LaCu5Sn [No. 62]
functional: r2SCAN meta-GGA
magnetic moment: 0.0 μB/atom

SrBi2O4 [C2/m]
functional: HSE06 hybrid DFT
calculated least direct gap: 3.84 eV

Gd8Ga7AlO24 [P-1]
functional: r2SCAN meta-GGA
formation energy: -3.0 eV/atom

Cu8Al7NbO16 (100) [No. 166]
functional: r2SCAN meta-GGA
surface energy: 0.8 J/m2

Mn3Pd7 (100) [No. 65]
functional: r2SCAN meta-GGA
surface energy: 1.8 J/m2

Mg2TeS [No. 122], ion: Mn2+, site: Mg
functional: a hybrid's calculation of manganese's light (HSE06 ΔSCF on r²SCAN+U's structure, scaled to measurement)
energy of Mn²⁺'s emission: 2.144 eV

monazite-type CaSO4
functional: r2SCAN meta-GGA
bulk modulus: 76 GPa
measured: CaSO4 (anhydrite, Cmcm): bulk modulus = 56.1 GPa (isotropic polycrystal average)

WSi15N32 [No. 148]
functional: r2SCAN meta-GGA
remark: the magnetic order is undecided
largest atomic moment: 0.89 μB
magnetisation: 0.06 T
lead of parallel spins over the best other order: 0.0 meV per magnetic atom

Tl-1212 TlSr2YCu2O7
functional: r2SCAN meta-GGA
shear modulus: 67 GPa
Young's modulus: 172 GPa

Heusler Co2FeGe [Fm-3m], (110) surface
functional: RPBE
adsorption energy of O by RPBE: 0.031 eV

CeVN2 [No. 59]
functional: r2SCAN meta-GGA
remark: the magnetic order is undecided
largest atomic moment: 0.30 μB
magnetisation: 0.00 T
size of the spin polarisation at Fermi level: 0.00 %
lead of parallel spins over the best other order: -1 meV per magnetic atom

LaAuO3 (111) [No. 57]
functional: r2SCAN meta-GGA
surface energy: 0.9 J/m2

FeRh3O8 [No. 71]
functional: r2SCAN meta-GGA
remark: the magnetic order is undecided
magnetic moment: 0.0 μB/atom

Sr2GaNbO6 [No. 87]
functional: r²SCAN+rVV10
calculated band gap: 3.9 eV
measured: band gap = 3.8 eV (powder, diffuse reflectance)

CeNiPb [Pnma]
functional: r2SCAN meta-GGA
calculated band gap: 0.0 eV

Bi2Sb2Te3Se3 [No. 160]
functional: HSE06 hybrid DFT
calculated least direct gap: 0.58 eV
calculated band gap with spin-orbit coupling: 0.00 eV